Simulation summary

At the MACE-MPA-0 (machine-learned potential) level, CoAg2AuIn2 [P-4m2] shows a V/N of 19.3 Å³/atom.

According to MACE-MPA-0 (machine-learned potential), Y3Ir [Cmcm] has a V/N of 27.3 Å³/atom.

Experiment gives Li3NbO4 (C2/m) a volume of 9.48 Å³/atom (300 K, diffraction). At the r²SCAN level, Li3NbO4 [I-42m] shows a V/N of 11.3 Å³/atom.

According to GGA-PBEsol, TaRuCoPt [Pmmm] has a V/N of 13.7 Å³/atom.

According to Stillinger-Weber (force field), Zn2Cd2SSe2Te [Amm2] has a V/N of 25.8 Å³/atom.

According to GGA-PBEsol, LaMoN2 [R-3m] has a V/N of 12.6 Å³/atom.

According to GFN1-xTB (tight binding), Ga2SiO5 [Pnma] (at 6 gigapascals) has a V/N of 11.5 Å³/atom.

According to DFT-LDA, LiVPtCd [F-43m] has a V/N of 14.2 Å³/atom.

At the MACE-MPA-0 (machine-learned potential) level, TiZr3O8 [P-4m2] shows a V/N of 11.4 Å³/atom.

According to r²SCAN, In4SnSe8 [R3m] ([1-100] axis strained uniaxially by -1.5%) has a V/N of 27.3 Å³/atom.

According to GGA-PBEsol, Pt3Cu2 [R-3m] (at 5 gigapascals) has a V/N of 13.5 Å³/atom.

At the optB88-vdW level, Sr9Cd4Bi9 [Pbam] shows a V/N of 36.1 Å³/atom.

At the PET-MAD-S 1.6 (machine-learned potential) level, Ba2Ga3Al4Ge [P-4m2] (biaxially strained by +1.5% in the (001) plane) shows a V/N of 23.2 Å³/atom.

Measurements on NO2 (P21/c) find a volume of 13.54 Å³/atom (228 K, diffraction). At the DFT-LDA level, NO2 [P-1] shows a V/N of 10.3 Å³/atom.

At the CHGNet 0.3.0 (machine-learned potential) level, LaSmRh4Si4 [Cmmm] (-1% biaxial strain in the (010) plane) shows a V/N of 17.2 Å³/atom.

Experiment gives GeO2 (P42/mnm) a volume of 9.22 Å³/atom (diffraction). At the PET-OMat-S (machine-learned potential) level, rutile GeO2 [P42/mnm] shows a V/N of 9.8 Å³/atom.

At the PET-OMAD-S (machine-learned potential) level, TaMoAsBi [Imm2] (remark: doubtful: it relaxed to a cell whose proportions differ from the given one's by over 8%) shows a V/N of 19.4 Å³/atom.

At the SevenNet-l3i5 (machine-learned potential) level, Ge4SSe2Te [P2/m] shows a V/N of 23.3 Å³/atom.

According to r2SCAN+rVV10, Zr2TiPd2Si3 [Cmc21] has a V/N of 16.1 Å³/atom.

According to PET-OMAD-S (machine-learned potential), In2B4P3Sb3 [P3m1] has a V/N of 18.3 Å³/atom.

Experiment gives W2B (I4/mcm) a volume of 12.26 Å³/atom (diffraction). At the HSE level, W2B [I4/mcm] shows a V/N of 12.2 Å³/atom.

At the r²SCAN level, La4SbP2S [P2/m] shows a V/N of 29.2 Å³/atom.

At the SevenNet-0+D3(BJ) (machine-learned potential) level, MgZn3O4 [Cm] shows a V/N of 12.1 Å³/atom.

At the GAM level, PdCoNi4 [Pmmm] shows a V/N of 11.9 Å³/atom.